Calculations on FeCo2PtNi4 in P4mm with GGA-PBEsol yield a density of states within about 0.2 eV of the Fermi energy of 0.995 states/eV per atom, a near-E$_F$ spin polarization of -61.06 % and a maximum local spin moment of 2.752 μB.
Calculations on CdSiN$_2$ in No. 187 (in the unit cell of ZnSiN$_2$) with r2SCAN+D3(BJ) yield a density of states within about 0.2 eV of the Fermi energy of 0.330 states/eV per atom and an average band velocity magnitude at E$_F$ of 3.911 10⁵ m/s.
Calculations on Ta in No. 223 with GGA-PBEsol yield a density of states within about 0.2 eV of the Fermi energy of 0.983 states/eV per atom.
Calculations on HfZrNbN$_3$ in No. 156 (+4.5% [0001] uniaxial strain) with GGA-PBEsol yield a density of states within about 0.2 eV of the Fermi energy of 0.343 states/eV per atom and a σ (uniaxial, tension positive) of 14.80 GPa.
Calculations on PdNiSi2 in P21 with GGA-PBEsol yield a density of states within about 0.2 eV of the Fermi energy of 0.307 states/eV per atom.
Calculations on Ti$_2$Ru$_4$RhAl$_3$ in No. 99 (-2.25% biaxial (110) strain at constant perpendicular cell length) with GGA-PBEsol yield a density of states within about 0.2 eV of the Fermi energy of 0.458 states/eV per atom and a half-trace of the in-plane stress tensor (compression negative) of -13.50 GPa.
Calculations on rock-salt HfC in Fm-3m with WC+SOC yield a density of states within about 0.2 eV of the Fermi energy of 0.140 states/eV per atom.
With GGA-PBE, we obtain for ZrNbSiN in No. 160 a density of states within about 0.2 eV of the Fermi energy of 0.372 states/eV per atom and an average band velocity magnitude at E$_F$ of 4.248 10⁵ m/s.
With GGA-PBE, we obtain for TiYO$_3$ in No. 156 a density of states within about 0.2 eV of the Fermi energy of 0.393 states/eV per atom, a near-E$_F$ spin polarization of 89.45 % and a maximum local spin moment of 0.883 μB. Experiment gives TiYO3 (Pnma) an ordered moment of 0.77 μB (powder, for Ti, low temperature, neutron diffraction).
With GGA-PBE, we obtain for RhCu2Al3 in Fmm2 (at 2.5 GPa) a density of states within about 0.2 eV of the Fermi energy of 0.375 states/eV per atom.
With r²SCAN, we obtain for FeCo in No. 187 a density of states within about 0.2 eV of the Fermi energy of 1.665 states/eV per atom and an average band velocity magnitude at E$_F$ of 2.628 10⁵ m/s.
Calculations on HfNbCN in No. 160 with RPBE yield a density of states within about 0.2 eV of the Fermi energy of 0.346 states/eV per atom and an average band velocity magnitude at E$_F$ of 6.378 10⁵ m/s.
Calculations on PbGe$_2$C in No. 160 with rev-vdW-DF2 yield a density of states within about 0.2 eV of the Fermi energy of 0.114 states/eV per atom.
With r²SCAN, we obtain for CdMnO$_2$ in No. 166 (pressure: 10 GPa) (remark: doubtful) a density of states within about 0.2 eV of the Fermi energy of 0.070 states/eV per atom and a near-E$_F$ spin polarization of 87.48 %.
Calculations on Ga$_3$N$_2$Sb in No. 156 ((0001) in-plane biaxial strain of +0.75%) with rev-vdW-DF2 (remark: doubtful: the k-mesh, or the interpolation on it, may be too coarse) yield a density of states within about 0.2 eV of the Fermi energy of 0.189 states/eV per atom.
With r²SCAN, we obtain for Sr$_2$TiNbO$_6$ in No. 123 a density of states within about 0.2 eV of the Fermi energy of 0.214 states/eV per atom.
Calculations on Au$_3$AgSb in No. 10 (in the unit cell of Au$_3$InSb) with LDA yield a density of states within about 0.2 eV of the Fermi energy of 0.347 states/eV per atom.
Calculations on PtPdNi2Ge4 in Pm (-2% uniaxial strain along [001]) with r²SCAN yield a density of states within about 0.2 eV of the Fermi energy of 0.271 states/eV per atom.
Calculations on CuAu-I-type PtMn ((110) in-plane biaxial strain of -1%) with GGA-PBEsol (remark: not the ground state) yield a density of states within about 0.2 eV of the Fermi energy of 0.628 states/eV per atom, an average band velocity magnitude at E$_F$ of 4.769 10⁵ m/s, a near-E$_F$ spin polarization of -8.04 %, a maximum local spin moment of 3.610 μB, an energy difference ΔE with respect to the unstrained lattice of 2.750 meV atom⁻¹ and a half-trace of the in-plane stress tensor (compression negative) of -2.845 GPa. Experimentally, unstrained PtMn (P4/mmm) has an ordered moment of 4.3 μB (powder, for Mn, 295 K, neutron diffraction).
Calculations on CoAgAl in No. 107 (+1.6% [001] uniaxial strain) with rev-vdW-DF2 (remark: doubtful) yield a density of states within about 0.2 eV of the Fermi energy of 0.483 states/eV per atom.
Calculations on Mo$_2$TiNbN$_4$ in No. 47 with rev-vdW-DF2 yield a density of states within about 0.2 eV of the Fermi energy of 0.592 states/eV per atom.
Calculations on TaVWC2 in R3m with GGA-PBE yield a density of states within about 0.2 eV of the Fermi energy of 0.603 states/eV per atom.
With vdW-DF-cx, we obtain for Hf$_3$Nb$_3$C$_4$ in No. 156 (pressure: 12 GPa) a density of states within about 0.2 eV of the Fermi energy of 0.543 states/eV per atom.
With optB88-vdW, we obtain for Re$_2$AuGa in No. 123 a density of states within about 0.2 eV of the Fermi energy of 0.785 states/eV per atom and an average band velocity magnitude at E$_F$ of 4.592 10⁵ m/s.
With GGA-PBEsol, we obtain for Ba2SbNbO6 in Amm2 (at 7.5 GPa) a density of states within about 0.2 eV of the Fermi energy of 0.239 states/eV per atom.
Calculations on RbW$_2$O$_6$ in No. 225 ((001) in-plane biaxial strain of -3%) with GGA-PBEsol yield a density of states within about 0.2 eV of the Fermi energy of 0.136 states/eV per atom, an energy difference ΔE with respect to the unstrained lattice of 48.97 meV atom⁻¹ and a half-trace of the in-plane stress tensor (compression negative) of -21.41 GPa.
With rev-vdW-DF2, we obtain for SnZn$_4$SeTe$_4$ in No. 160 (remark: doubtful) a density of states within about 0.2 eV of the Fermi energy of 0.219 states/eV per atom.
With GGA-PBEsol, we obtain for Ge$_2$SbAuTe$_5$ in No. 156 ((0001) in-plane biaxial strain of -1%) a density of states within about 0.2 eV of the Fermi energy of 0.617 states/eV per atom.
Calculations on Nb2CN in P4/nmm with GGA-PBE yield a density of states within about 0.2 eV of the Fermi energy of 0.420 states/eV per atom.
With r²SCAN, we obtain for ZrN in No. 194 ((0001) in-plane biaxial strain of -3%) a density of states within about 0.2 eV of the Fermi energy of 0.290 states/eV per atom, an energy difference ΔE with respect to the unstrained lattice of 42.50 meV atom⁻¹ and a half-trace of the in-plane stress tensor (compression negative) of -19.08 GPa.
Calculations on IrRh in No. 123 ((001) in-plane biaxial strain of -1.5%) with vdW-DF-cx yield a density of states within about 0.2 eV of the Fermi energy of 1.083 states/eV per atom, an average band velocity magnitude at E$_F$ of 6.256 10⁵ m/s, an energy difference ΔE with respect to the unstrained lattice of 12.53 meV atom⁻¹ and a half-trace of the in-plane stress tensor (compression negative) of -10.06 GPa.
With GGA-PBE, we obtain for TaNiSi in No. 216 a density of states within about 0.2 eV of the Fermi energy of 0.717 states/eV per atom and an average band velocity magnitude at E$_F$ of 3.870 10⁵ m/s.